Computed values

* Pb3C2Ge (space group P3m1), (11-20) surface, 4.0 Å film: GGA-PBE calculated minimum direct band gap 0.622 eV
* Ga5AsSb4 (space group I-4), (100) surface, 19.0 Å film: HSE06@PBE calculated minimum direct band gap 1.286 eV [expt.: bulk GaAs0.2Sb0.8 (alloy, F-43m): band gap = 0.68 eV (polycrystal, 300 K, optical)]
* Ga₂AlP₂As (space group P3m1): GGA-PBE calculated minimum direct band gap 1.088 eV
* BiSi₂NbO₈ (space group I4̄m2), (1 0 0) face, 6.8 Å thick: GGA-PBEsol calculated minimum direct band gap 2.192 eV
* lutetium fluoride (LuF₃) (space group P3̄m1): HSE calculated minimum direct band gap 9.573 eV
* B₂AsSb (space group R3m): HSE calculated minimum direct band gap 2.419 eV
* InGaPAs (space group P3m1), (112̄0) face, 8.3 Å thick: HSE06@PBE calculated minimum direct band gap 1.964 eV
* InAlP₂ (space group Cm), (0 1 0) face, 4.0 Å thick: HSE06@PBE calculated minimum direct band gap 2.910 eV [expt.: Al0.5In0.5P (alloy, F-43m): smallest direct gap = 2.69 eV (film, 5 K)]
* aluminum arsenide (AlAs), (1 1 0) face, 6.1 Å thick: GGA-PBE calculated minimum direct band gap 0.591 eV [expt.: bulk AlAs (cubic, F-43m): smallest direct gap = 2.95 eV]
* KI (space group Pm-3m), (110) surface, 9.2 Å film: HSEsol calculated minimum direct band gap 3.886 eV [expt.: bulk KI (Fm-3m): band gap = 6.34 eV]
* antimony trisulfide (Sb₂S₃) (space group Pnma), free-standing 2D crystal, 1L nanosheet: HSE calculated minimum direct band gap 1.896 eV [expt.: bulk Sb2S3 (Pnma): smallest direct gap = 1.72 eV (single crystal, direct, optical absorption)]
* thortveitite-type yttrium disilicate: PBE0@PBE calculated minimum direct band gap 7.359 eV
* InBNSb (space group P3m1), (112̄0) face, 7.2 Å thick: GGA-PBEsol calculated minimum direct band gap 0.352 eV
* yttrium oxide (Y₂O₃) (space group R3̄c): HSE calculated minimum direct band gap 6.161 eV [expt.: Y2O3 (bixbyite, Ia-3): band gap = 5.5 eV]
* Ga₃Al₃As₂PSb₃ (space group P31m), (101̄0) face, 18.8 Å thick: HSE06@PBE calculated minimum direct band gap 1.370 eV
* germanium dioxide (GeO₂), film with its surfaces parallel to the (001) planes, around 7 Å in thickness: HSE06@PBE calculated minimum direct band gap 2.269 eV